Calculated properties

DFT-r2SCAN run on ordered Ga0.5Al0.5P [No. 25] (remark: without LO-TO splitting) finished: top zone-centre optical mode = 456 cm-1
DFT-r2SCAN run on SiS2 [Pna21], -0.75% biaxial strain in the (001) plane finished: strain energy per atom = 0.597 meV atom⁻¹, mean in-plane stress σ∥ (positive = tensile) = -0.588 GPa
PBEsol+DMFT run on Ni2Co3 [No. 12] finished: computed band gap = 0.00 eV
DFT (LDA) run on indium monotelluride (InTe) [No. 160], -4.5% biaxial strain in (0001), no Poisson relaxation finished: strain energy per atom = 37.99 meV atom⁻¹, mean in-plane stress σ∥ (positive = tensile) = -4.364 GPa
r²SCAN+rVV10 run on CoFe2Si [No. 12] finished: total magnetic moment per atom = 1.46 μB per atom [lab value: CoFe2Si (inverse Heusler Xa (Hg2CuTi type), F-43m): saturation moment per atom = 1.248 μB]
DFT (LDA) run on HgZn3S2Te2 [R3m] finished: formation energy = -0.48 eV atom⁻¹
GAM run on Au6BSn2 [Fm-3m] finished: Poisson's ratio νH in the Hill approximation = 0.399, polycrystalline longitudinal sound velocity = 2.732 km/s, shear sound speed (polycrystalline) = 1.123 km/s, elastic-constant Debye temperature TD = 141.1 K
DFT-HSE06 run on chalcopyrite AGSe [No. 122] (remark: without LO-TO splitting) finished: top zone-centre optical mode = 241 cm-1 [lab value: highest zone-centre phonon = 254.8 cm⁻¹ (Raman scattering)]
DFT-PBEsol run on monoclinic zinc tungstate, uniaxially strained by -2% along [010] finished: cell volume per atom = 10.8 Å^3/atom [lab value: unstrained ZnWO4 (P2/c): volume = 11.07 Å³/atom (293 K, diffraction)]
rigid-ion Morse (force field) run on NiMgO2 [No. 47], uniaxially strained by -4.5% along [001] finished: cell volume per atom = 9.2 Å^3/atom
DFT (LDA) run on Nb2HfN3 [No. 187] finished: formation energy = -1.76 eV atom⁻¹
DFT-r2SCAN run on BeBaGeO4 [No. 8], same cell size and shape as BaBeSiO4 finished: mean clamped-ion dielectric constant = 3.047, isotropically averaged refractive index n(λ → ∞) = 1.746
DFT-r2SCAN run on NiPt7 [No. 225], (001) biaxial strain, ε = -1% finished: electronic DOS in a window of about ±0.2 eV centered on the Fermi energy = 1.381 states/eV per atom, DOS spin polarization near EF = -31.61 %, maximum local spin moment = 1.132 μB, strain energy per atom = 2.852 meV atom⁻¹, mean in-plane stress σ∥ (positive = tensile) = -3.064 GPa
DFT-r2SCAN run on Zr4BN3 [Pm-3m] finished: formation energy = -1.67 eV atom⁻¹
DFT (LDA) run on CaMg2Cu4 [I4/mmm] finished: formation energy = -0.07 eV atom⁻¹
DFT-r2SCAN run on ZnNaK2F6 [No. 225] (remark: without LO-TO splitting) finished: top zone-centre optical mode = 487 cm-1
PET-OMat-S+D3(BJ) (machine-learned potential) run on SnMg2SiN4 [No. 121], uniaxially strained by -3% along [100] finished: strain energy per atom = 3.138 meV atom⁻¹, uniaxial stress σ (positive in tension) = -2.675 GPa
DFT-r2SCAN run on AlRu2Nb [No. 225], uniaxially strained by -1.6% along [001] finished: lowest ω_opt(Γ) (< 0 if imaginary) = 207.4 cm-1
DFT-HSE06 run on PtIrW2 [No. 123] (remark: doubtful: it includes the strain energy of another functional's geometry) finished: formation energy = -0.27 eV atom⁻¹
DFT-HSE06 run on monoclinic Cu2GeS3 [Cc] finished: cell volume per atom = 18.6 Å^3/atom
SevenNet-l3i5 (machine-learned potential) run on KLiTa2O6 [Fm-3m] finished: K0 = 191 GPa
DFT-HSE06 run on PtPdTiZrSi2 [No. 24] finished: computed band gap = 1.35 eV
DFT-r2SCAN run on TaLa2NaO6 [No. 14], uniaxially strained by +1% along [100] finished: lattice constant a = 5.749 Å, unit-cell edge length b = 5.952 Å, lattice parameter c = 9.896 Å, theoretical density = 6.888 g/cm3, nearest-neighbor distance averaged over all atoms = 2.104 Å, d_min(La–first shell) = 2.379 Å
DFT-PBEsol run on Ni3Fe2 [No. 139] finished: electronic DOS in a window of about ±0.2 eV centered on the Fermi energy = 0.729 states/eV per atom, DOS spin polarization near EF = -42.00 %, maximum local spin moment = 2.594 μB
DFT-PBEsol run on ordered Sn0.75Ge0.25S2 [No. 5] finished: harmonic mean of the directional hole effective masses = 0.611 m₀, Hill shear modulus = 8.24 GPa, Hill-averaged Young's modulus = 20.74 GPa, maximum zone-centre phonon frequency ω_max of the modelled cell = 390.8 cm-1, enthalpy of mixing ΔH_mix from the I-42d end members GeS2 and SnS2 = -0.815 meV atom⁻¹, Poisson's ratio νH in the Hill approximation = 0.259
PET-OMAD-S (machine-learned potential) run on Al4Cu2Ir [No. 65] (remark: without LO-TO splitting) finished: top zone-centre optical mode = 390 cm-1
MACE-MPA-0 (machine-learned potential) run on In2La3Ge [No. 164] finished: formation energy = -0.58 eV atom⁻¹
HSE06+BSE run on V2SnSrO8 [No. 164], (11-20) biaxial strain, ε = -3% finished: binding energy of the first direct exciton = 1.730 eV, EX (lowest bright state) = 3.815 eV, 589 nm refractive index with excitonic contributions included = 1.968
DFT-r2SCAN run on Ni2RuW [No. 65] finished: cell volume per atom = 12.5 Å^3/atom
PET-OMAD-S (machine-learned potential) run on Ti2C [Fd-3m] finished: K0 = 138 GPa
PET-MAD-S 1.6+D3(BJ) (machine-learned potential) run on Zn2PbSeS3 [Cm] finished: K0 = 39 GPa
OFR2 run on ZnIrMg [No. 38] finished: electronic DOS in a window of about ±0.2 eV centered on the Fermi energy = 0.248 states/eV per atom